First-principles data

| compound | space group | theory | result | experiment |
|---|---|---|---|---|
| FePO4 | Cc, #9 | r2SCAN+U | formation energy -2.17 eV/atom | FePO4 (phase not stated): formation enthalpy -1297 kJ/mol, or -2.24 eV/atom |
| KBH4 | Pm-3n | DFT (r2SCAN) | volume 17.4 Å³/atom | KBH4 (P42/nmc): volume 12.01 Å³/atom (diffraction) |
| Rb2NbBr4F2 | C2/m, #12 | r2SCAN+rVV10 | volume 28.7 Å³/atom | - |
| AgTaCl7 | C2/m, #12 | r2SCAN+rVV10 | volume 26.0 Å³/atom | - |
| cubic perovskite SrRuO3 | - | DFT (r2SCAN) | density 6.43 g/cm³; energy above competing phases 26 meV/atom; cohesive energy 5.35 eV/atom; states at Fermi level 0.24 per eV per atom | SrRuO3 (orthorhombic perovskite, Pnma): density 6518 kg/m³ |
| CdAsO2Cl | P1, #1 | HSE06+D3 | electronic permittivity 3.49; lowest optical vibration at Γ 63 cm⁻¹; highest vibration at Γ, with the longitudinal shift 792 cm⁻¹ | - |
| LuUAs2 | R-3m, #166 | DFT (r2SCAN) | magnetic moment 0.00 μB/atom | - |
| CsMn3FeAs3 | Pmm2, #25 | r2SCAN+rVV10 | formation energy -0.48 eV/atom | - |
| CaBeF4 | Cmcm, #63 | DFT-PBE | density 2.77 g/cm³; energy above competing phases 14 meV/atom; cohesive energy 5.31 eV/atom | - |
| YNi3Cu2 | P6/mmm | DFT (r2SCAN) | volume 13.6 Å³/atom | - |
| Ba18Dy7Ga5O36 | Amm2, #38 | hybrid DFT (HSE06) | density 6.67 g/cm³; energy above competing phases 66 meV/atom | - |
| KAsF6 | R-3m | DFT-PBE | density 3.01 g/cm³; energy above competing phases -207 meV/atom; cohesive energy 3.77 eV/atom | - |